DFT results

At the r2SCAN+rVV10 level, monoclinic Sn3Se2Te in C2/c shows an average volume per atom of 28 Å^3/atom.

According to GGA-PBEsol, rhombohedral Li7TaO6 in R3 (-2.4% (0001) biaxial strain) has a total (electronic + ionic) dielectric constant of 12.

At the BLYP level, tetragonal Fe2Co3Pd in P4mm (same cell size and shape as Fe2Co3Ni) shows a net magnetic moment μ of 1.6 μB/atom.

At the PBEsol+DMFT level, orthorhombic W2Nb in Cmmm shows a largest local d moment surviving at long times in the paramagnet of 0.000 Bohr magnetons, a maximum instantaneous local moment of a d shell of 1.701 Bohr magnetons and an effective mass enhancement of 1.022.

According to TASK, cubic CsAg3Br4 in Pm-3m has a calculated E_g of 2.7 eV.

At the r²SCAN level, cubic Ti3SiC in Pm-3m shows an average volume per atom of 14 Å^3/atom.

At the PET-OMAD-S (machine-learned potential) level, NbNi2Si2 in I4/mmm (remark: without LO-TO splitting) shows a highest Γ-point phonon frequency of 540 cm-1.

According to r2SCAN+SOC, tetragonal RuPb2 in I4/mcm (at 3 GPa) has a density of electronic states g(E) within roughly 0.2 eV on either side of the Fermi level of 0.794 states/eV per atom.

At the BEEF-vdW level, TiO2-B shows a ΔH_f of -3.1 eV atom⁻¹. Experimentally, TiO2 (phase not stated) has a formation enthalpy of -944.7 kJ/mol (298 K).

At the r²SCAN level, rutile VO2 in P42/mnm (-0.75% biaxial strain in the (110) plane) (remark: without LO-TO splitting) shows a highest Γ-point phonon frequency of 665 cm-1. As measured, unstrained VO2 (low-temperature phase, P21/c) has a highest zone-centre phonon of 710 cm⁻¹ (infrared-active, E perpendicular to a_m, infrared spectroscopy).

At the rVV10 level, hexagonal Te2Se in P6_3mc (remark: without LO-TO splitting) shows a highest Γ-point phonon frequency of 180 cm-1.

At the GGA-PBEsol level, Hf2AlC in R3m (remark: without LO-TO splitting) shows a highest Γ-point phonon frequency of 616 cm-1.

At the r²SCAN level, rhombohedral Pt in R-3m shows a density of electronic states g(E) within roughly 0.2 eV on either side of the Fermi level of 1.713 states/eV per atom, a mean magnitude of the group velocity on the Fermi surface of 3.785 10⁵ m/s, an intraband plasma frequency ω_p (isotropic average) of 7.689 eV, a Drude ħω_p (ab-plane component) of 8.187 eV, a Drude plasma energy ħω_p along the c axis of 6.580 eV and a product of resistivity and electron mean free path, averaged over directions of 4.375 10⁻¹⁶ Ω m². In the lab, Pt (Fm-3m) shows a plasma energy of 6.6 eV (300 K, infrared Drude fit) and a plasma energy of 5.15 eV (Drude fit by eye to infrared optical constants).

According to HSE06+BSE, cristobalite-type AlPO4 in I-4 has a binding energy E_bind of the lowest momentum-direct exciton of 1.562 eV and a RI at 589 nm (incl. excitons) of 1.548. Experimentally, AlPO4 (berlinite, P3121) has a refractive index of 1.524 (mean of ordinary and extraordinary indices, wavelength not clearly stated).

According to HSE, orthorhombic SnGeC in F222 has an average volume per atom of 19 Å^3/atom.

According to MACE-MPA-0 (machine-learned potential), CaZrZnGa in F-43m has a Hill-averaged shear modulus G_H of 31.81 GPa, a polycrystalline Young's modulus (Hill) of 81.26 GPa, a single-crystal elastic constant C11 of 86.58 GPa, a single-crystal elastic constant C12 of 47.95 GPa, a single-crystal elastic constant C44 of 44.43 GPa and a Hill-averaged Poisson ratio of 0.277.

According to r2SCAN+D4, cubic ZnS has an average volume per atom of 19 Å^3/atom. As measured, it has a volume of 19.78 Å³/atom (diffraction).

According to PET-OMAD-S (machine-learned potential), rhombohedral Ga4Al2BSb7 in R3m has an average volume per atom of 27 Å^3/atom.

At the r²SCAN level, tetragonal CuO in P4_2/mmc (uniaxial strain ∥ [100]: -2.4%) shows a lattice parameter c of 5.158 Å, a ρ_calc of 6.228 g/cm³, a ⟨d_NN⟩ of 1.923 Å, a shortest Cu–neighbor distance in the first coordination shell of 1.918 Å, a maximum first-shell bond length around copper of 1.939 Å and an average strain perpendicular to the loading direction of 0.612 %. Experimentally, unstrained CuO (C2/c) has a density of 6.49 g/cm³.

According to TPSS, Nb5MoC3N3 in P3m1 has an average volume per atom of 11 Å^3/atom.

At the r2SCAN+rVV10 level, hexagonal Ni3In in P6_3/mmc (uniaxial strain ∥ [1-100]: -0.8%) shows a density of electronic states g(E) within roughly 0.2 eV on either side of the Fermi level of 0.843 states/eV per atom, a spin polarisation near the Fermi level of -61.26 %, a largest local magnetic moment (spin contribution) of 0.330 Bohr magnetons, a strain energy per atom of 0.447 meV per atom and a uniaxial normal stress (compression negative) of -1.420 GPa.

At the r²SCAN level, tetragonal Mg2ZrLi in P4/mmm shows a basal-plane resistivity scaling figure of merit (ρ_0λ) of 9.879 10⁻¹⁶ Ω m² and an out-of-plane (c-axis) ρλ product of 19.35 10⁻¹⁶ Ω m².

At the GGA-PBEsol level, hexagonal CsScS2 in P6_3/mmc shows a CBM effective mass of 0.52 m_0.

At the DFT-LDA level, monoclinic Sn2GeSeS2 in Cm (remark: doubtful: it includes the strain energy of another functional's geometry) shows a ΔH_f of -0.4 eV atom⁻¹.

According to GGA-PBEsol, cubic RuPt7 in Fm-3m has a Hill-averaged Poisson ratio of 0.360, a speed of sound (longitudinal, polycrystalline) of 4.502 km/s, a v_t (polycrystal) of 2.108 km/s and a Debye temperature Θ_D from the average sound velocity of 287.6 K.

According to PET-MAD-S 1.6 (machine-learned potential), tetragonal CsSrH2F in P4/mmm (at 1.5 GPa) (remark: without LO-TO splitting) has a highest Γ-point phonon frequency of 1166 cm-1.

At the HSE level, Ti3NbMoGe3 in P4mm shows a ΔH_f of -0.3 eV atom⁻¹.

At the PET-OMat-S (machine-learned potential) level, MgNiO2 in Pmmm shows a Hill-averaged shear modulus G_H of 94.63 GPa, a polycrystalline Young's modulus (Hill) of 237.2 GPa, a Hill-averaged Poisson ratio of 0.254, a speed of sound (longitudinal, polycrystalline) of 7.562 km/s, a v_t (polycrystal) of 4.345 km/s and a Debye temperature Θ_D from the average sound velocity of 677.8 K.

At the r²SCAN level, trigonal Ti4CSb2P in P-3m1 shows a ρ_calc of 6.054 g/cm³, a ⟨d_NN⟩ of 2.438 Å, a lattice parameter a of 3.408 Å, a lattice parameter c of 13.03 Å and a Ti-site bond length averaged over the 3 nearest neighbours of 2.314 Å.

At the v2-sregTM level, triclinic InHHfF6 in P1 shows a calculated minimum direct energy gap of 4.208 eV.

At the GGA-PBEsol level, cubic RhIn2 in Fm-3m (same cell size and shape as AuIn2) shows a resistivity ρ at 300 K of 11 μΩ·cm.

At the GGA-PBEsol level, triclinic Cs2Ag2ZrS3Se in P1 shows a softest optical mode frequency at q = 0 (negative if unstable) of 30.17 cm-1, a mean electronic dielectric constant ε_∞ of 5.125 and a long-wavelength index of refraction (isotropic average) of 2.264.